First-principles data

We ran DFT-PBEsol on Cd2HgSnS4 (space group #25) and found that its hole mass (harmonic mean over directions) is 1.273 m_e. We ran DFT-PBEsol on MgCdZn3S5 (space group R3m) (-2% biaxial strain in the (0001) plane) and found that its static permittivity is 8.5. We ran DFT-r2SCAN on Pd3In (space group Pm-3m) (-1% uniaxial strain along [001]) and found that its density is 11.28 g/cm³, its mean distance to the nearest neighbour is 2.820 Å, its shortest distance from In to its first shell of neighbours is 2.820 Å, its longest distance from In to its first shell of neighbours is 2.841 Å and its mean transverse strain is 0.458 %. We ran DFT-r2SCAN on Zn3CdSSe3 (space group #160) and found that its volume is 19.1 Å³ per atom. We ran DFT-r2SCAN on hexagonal MgB2 (-3% uniaxial strain along [11-20]) (remark: doubtful) and found that its energy relative to the unstrained cell is 11.55 meV/atom. We ran DFT-PBEsol on SrCo2P2 (space group #154) and found that its volume is 15.7 Å³ per atom. Experimentally, SrCo2P2 (I4/mmm) has a volume of 16.71 Å³/atom (diffraction). When WSe3 (space group #204) is calculated with DFT-PBEsol, the longitudinal speed of sound in a polycrystal is 4.612 km/s, the transverse speed of sound in a polycrystal is 2.756 km/s and the elastic Debye temperature is 325.8 K. When Rh4Ni2AlIn5 (space group I4/mmm) is calculated with DFT-PBEsol, the volume is 15.3 Å³ per atom. When ScRh3B2 (space group #191) (+3% shear strain between [0001] and [1-100]) is calculated with DFT-HSE06, the lowest optical phonon at the zone centre (negative if imaginary) is -28.24 cm⁻¹. When Zr6Ti4MgAg (space group I4/mmm) is calculated with DFT-PBEsol, the volume is 19.8 Å³ per atom. When LiAlF4 (space group #65) is calculated with DFT-r2SCAN, the energy of formation is -3.66 eV per atom. When Mg2Si2PAs3 (space group #5) is calculated with DFT-r2SCAN, the energy of formation is -0.45 eV per atom.